Calculated properties

When I2Br (C2) is calculated with vdW-DF-C09, the minimum optical phonon frequency ω_min at the Γ point (imaginary modes negative) is 32.97 cm⁻¹.

We ran r²SCAN on LiVCoAl (F-43m) (+1.2% biaxial strain in the (001) plane) and found that its volume is 11.9 Å^3/atom.

When Na2Ni2PdSe4 (C2/m) is calculated with HSE, the calculated VBM–CBM gap is 1.27 eV.

We ran LDA on Sb2Se2Te (R-3m) (remark: without LO-TO splitting) and found that its top zone-centre optical mode is 191 cm⁻¹.

When Ba2AuAlO4 (P4/mmm) is calculated with SCAN, the median photon energy of the optical transitions is 7.781 eV.

We ran HSE on LaInSiGe (P3m1) and found that its calculated VBM–CBM gap is 0.00 eV.

When AlGa5N6 (R3) is calculated with GAM, the m_e* is 0.19 m₀.

We ran r2SCAN+D3(BJ)-ATM on wurtz-stannite Cu2ZnSiS4 (at 5 GPa) and found that its mean electronic dielectric constant ε_∞ is 6.779 and its zero-frequency electronic refractive index (directional average) is 2.604.

When SrAlSi2 (P-3m1) is calculated with SG4 (remark: doubtful), the density of states within about 0.2 eV of the Fermi energy is 0.236 states/eV per atom.

We ran r2SCAN+D3(BJ) on Zn3CuO4 (Pm-3m) (remark: doubtful: the cell and its end members may not have kept one structure) and found that its mixing enthalpy with respect to Fm-3m ZnO and Fm-3m CuO is 0.401 meV per atom.

When La2NbAsO8 (I-4m2) is calculated with GGA-PBEsol (remark: without LO-TO splitting), the top zone-centre optical mode is 872 cm⁻¹.

When AgTlSe2 (C2/m) is calculated with PET-MAD-S 1.6 (machine-learned potential), the volume is 23.4 Å^3/atom. In the lab, AgTlSe2 (P-31m) shows a volume of 28.01 Å³/atom (diffraction).

We ran GGA-PBEsol on Ba4SnSiSe8 (Pm) and found that its E_f is -1.42 eV per atom.

When MgAu2Sn (P4/mmm) is calculated with PET-OMAD-S (machine-learned potential), the stiffness matrix element C11 is 108.3 GPa, the stiffness matrix element C12 is 58.84 GPa, the stiffness matrix element C13 is 86.37 GPa, the stiffness matrix element C33 is 113.1 GPa and the stiffness matrix element C44 is 18.51 GPa.

When NbNO (C2/m) is calculated with GGA-PBEsol, the E_f is -1.79 eV per atom.

We ran GGA-PBEsol on SrO3 (Aea2) and found that its transverse sound velocity v_t of the polycrystalline aggregate is 2.136 km s⁻¹ and its Debye temperature from elastic constants is 296.7 K.

We ran rVV10 on Ag2LaPtGa (I4mm) and found that its E_f is -0.56 eV per atom.

We ran HSE on Ga3InS6 (R3) and found that its calculated direct gap E_g,dir is 1.599 eV.

When LaCo2B2 (I4/mmm) (-1% biaxial strain in the (001) plane) is calculated with MS2, the density of states within about 0.2 eV of the Fermi energy is 0.433 states/eV per atom.

We ran HSE on Nb2RuNi (P4/mmm) and found that its E_f is -0.18 eV per atom.

We ran HSE on BaFeSeO6 (P312) (on the lattice of BaFeTeO6) (remark: doubtful) and found that its magnetization M is 0.22 μB/atom.

We ran MEAM (force field) on D022 VNi3 (+0.8% uniaxial strain along [001]) and found that its strain energy per atom is 0.623 meV per atom and its uniaxial stress σ (positive in tension) is 2.135 GPa.

When TiNi2Al3 (P-3m1) is calculated with WC (remark: doubtful: it includes the strain energy of another functional's geometry), the E_f is -0.52 eV per atom.

We ran LDA on alpha-ThSi2-type LaGe2 (I41/amd) and found that its density of states within about 0.2 eV of the Fermi energy is 0.401 states/eV per atom.

When In4NP3 (R3m) (+2% biaxial strain in the (0001) plane) is calculated with HSEsol, the strain energy per atom is 8.619 meV per atom and the average in-plane stress (tensile positive) is 3.005 GPa.

We ran r²SCAN on Rh2GaGe (Fm-3m) (on the lattice of Co2GaGe) and found that its mean NN distance is 2.483 Å and its mean bond length between the Rh site and its 8 nearest neighbours is 2.483 Å.

When CsNaS (P-6m2) is calculated with GGA-PBEsol, the E_f is -1.03 eV per atom.

When PtAg4Sn (C2/m) is calculated with PBEsol+SOC (remark: doubtful), the density of states within about 0.2 eV of the Fermi energy is 0.312 states/eV per atom.

When BiScO3 (R3c) is calculated with MACE-MPA-0 (machine-learned potential), the volume is 14.2 Å^3/atom. Measurements on BiScO3 (C2) find a volume of 13.73 Å³/atom (diffraction).

When Bi2Se3 (P21/m) (-4.5% biaxial strain in the (100) plane, other dimensions held) is calculated with r2SCANh+SOC, the calculated direct gap E_g,dir is 0.912 eV, the strain energy per atom is 31.95 meV per atom and the average in-plane stress (tensile positive) is -3.913 GPa. When unstrained Bi2Se3 (quintuple-layer structure, R-3m) is measured, the band gap is 0.3 eV (ARPES).

We ran r²SCAN on MgCuIn (F-43m) and found that its volume is 20.0 Å^3/atom.

We ran optPBE-vdW on CaNaSCl (R3m) and found that its minimum optical phonon frequency ω_min at the Γ point (imaginary modes negative) is 98.68 cm⁻¹.